Simulation summary

- Zn5S3Se2 in R3m, +3% biaxial strain in the (10-10) plane: DFT-LDA volume per atom 20.6 A^3/atom
- Ga5AlN4P2 in Cm, under biaxial strain of -2% in the (001) plane: DFT (PBE) longest Ga bond length in the first coordination shell 2.323 Å, out-of-plane strain normal to (001) 1.458 %
- Cs2ClBr in P4/mmm, -3% biaxial strain in the (001) plane: PBEsol+D3(BJ) effective mass of electrons 0.47 m_e
- Na2CoGaO4 in C2/m, +2.4% uniaxial strain along [010]: r2SCAN meta-GGA (remark: without LO-TO splitting) highest-frequency Γ mode without LO–TO splitting 585 1/cm
- LiBiCl4, nanosheet: RPBE+D3 directionally averaged hole effective mass (harmonic mean) 1.190 m_e
- SnGe7 in Cm, at 2 GPa: GFN1-xTB (tight binding) near-Fermi-level density of states (DOS, window half-width ≈ 0.2 eV) 0.029 states/eV per atom
- SnWO5 in Cc: r2SCAN meta-GGA (remark: doubtful) effective mass of electrons 1.41 m_e
- AgInCuSn in Pmn21: DFT (PBEsol) longest Sn bond length in the first coordination shell 3.289 Å
- Ruddlesden-Popper barium orthoplumbate in I4/mmm: DFT (PBE) computed E_gap 1.44 eV; vs measured: band gap = 1.7 eV (tetragonal, powder)
- FeCo2Ni in P4/mmm, same cell size and shape as FePt2Ni: DFT (PBEsol) magnetic moment 1.74 Bohr magnetons per atom
- Pb2TiMnO6 in P4/mmm, ε_[110] = -1.6%, uniaxial: DFT-LDA magnetic moment 0.30 Bohr magnetons per atom
- Si2GeSn in Cm, uniaxial ε_[100] = +1%, ε⊥ = 0: GFN1-xTB (tight binding) strain-induced change in total energy 0.856 meV per atom, uniaxial stress σ (positive in tension) 1.056 GPa
- MgHg3O4 in P3m1: DFT (PBE) min. optical phonon freq. at Γ (imag. as negative) -25.68 1/cm
- Co2NiSi6 in Immm, +1.5% uniaxial strain along [001]: DFT (PBEsol) lattice parameter a 3.762 Å, lattice parameter b 5.287 Å, unit-cell parameter c 11.47 Å, density 5.026 g/cc, average nearest-neighbor distance ⟨dNN⟩ 2.302 Å, minimum distance from Ni to its nearest neighbors 2.313 Å
- HfZrN in Cmmm, ε_[010] = +2%, uniaxial: DFT (PBEsol) volume per atom 15.6 A^3/atom
- MgBi in P-6m2, under biaxial strain of +1% in the (0001) plane: r2SCAN meta-GGA (remark: doubtful: it relaxed to a cell whose proportions differ from the given one's by over 8%) near-Fermi-level density of states (DOS, window half-width ≈ 0.2 eV) 0.625 states/eV per atom, average Fermi velocity 8.232 10⁵ m/s, strain-induced change in total energy 0.458 meV per atom, mean in-plane stress σ∥ (positive = tensile) 0.177 GPa
- Ti4Cr3N7 in C2/m: DFT (PBEsol) density 5.917 g/cc, average nearest-neighbor distance ⟨dNN⟩ 2.045 Å, lattice parameter a 9.210 Å, lattice parameter b 4.165 Å, unit-cell parameter c 6.582 Å, angle between the a and c axes of the conventional cell 98.03 °
- Ta8C5 in R-3m: DFT-LDA near-Fermi-level density of states (DOS, window half-width ≈ 0.4 eV) 0.431 states/eV per atom
- KLaTi2O6 in Amm2, under biaxial strain of -1% in the (001) plane: PBEsol+U volume per atom 11.8 A^3/atom
- Ti2ReRu in Fm-3m: PET-OMat-S (machine-learned potential) min. optical phonon freq. at Γ (imag. as negative) 169.1 1/cm
- DyPtBi in F-43m, +1% biaxial strain in the (001) plane: r2SCAN meta-GGA (remark: doubtful: the cells may be in different spin or electronic states, so their differences needn't come from the stated change) near-Fermi-level density of states (DOS, window half-width ≈ 0.2 eV) 1.762 states/eV per atom, average Fermi velocity 0.903 10⁵ m/s, spin polarization near EF -87.91 %, maximum local spin moment 4.763 μ_B
- AgZn2GaO4 in P2/m, +2.4% uniaxial strain along [001]: DFT-LDA directionally averaged hole effective mass (harmonic mean) 0.592 m_e
- KAl2TaO6 in P4mm: RPBE formation enthalpy -2.15 eV atom⁻¹
- GeSi4C5 in I-4: PBE0@PBE computed E_gap 2.96 eV